crystal & symmetry & case & method & remark & volume [Å³/atom] & experiment \\
\hline
Ga$_3$Al$_5$P$_7$As & R3m & (0001) plane strained biaxially by +1.5% & MACE-MPA-0 (machine-learned potential) & - & 21.5 & - \\
GaScO$_3$ & R3m & - & rev-vdW-DF2 & - & 11.8 & - \\
RuRh$_3$Al$_4$ & P4/mmm & - & optPBE-vdW & - & 13.6 & - \\
CoPdZrSi2 & C2 & - & DFT (PBEsol) & - & 14.3 & - \\
CaZrO3 & Amm2 & - & DFT (r2SCAN) & - & 14.2 & CaZrO3 (Pm-3m): volume = 12.99 Å³/atom (diffraction) \\
BaHfSn2O6 & P4mm & - & MACE-MPA-0 (machine-learned potential) & - & 14.6 & - \\
LiYBr$_4$ & P2/m & uniaxial strain ∥ [010]: +1% & HSE06+D3 & - & 30.5 & - \\
HfSnS$_3$Se & Pm & - & vdW-DF2 & doubtful: this method may have relaxed the cell to another structure than the given one & 26.9 & - \\